First-principles data

When Mg6SnAl in P4/mmm, tetragonal (+0.5% equibiaxial strain in (100)) is calculated with DFT (PBEsol), the mean atomic volume is 21.5 Å³ per atom.

Measurements on unstrained Bi (R-3m) find a volume of 35.38 Å³/atom (diffraction). We ran hybrid DFT (HSE06) on Bi-IV in Cmce (-2% uniaxial strain along [010]) and found that its mean atomic volume is 31.3 Å³ per atom.

We ran TM on InSnBi in P-43m, cubic and found that its mean atomic volume is 30.7 Å³ per atom.

We ran DFT (PBEsol) on NbMoCo in P1 and found that its mean atomic volume is 14.4 Å³ per atom.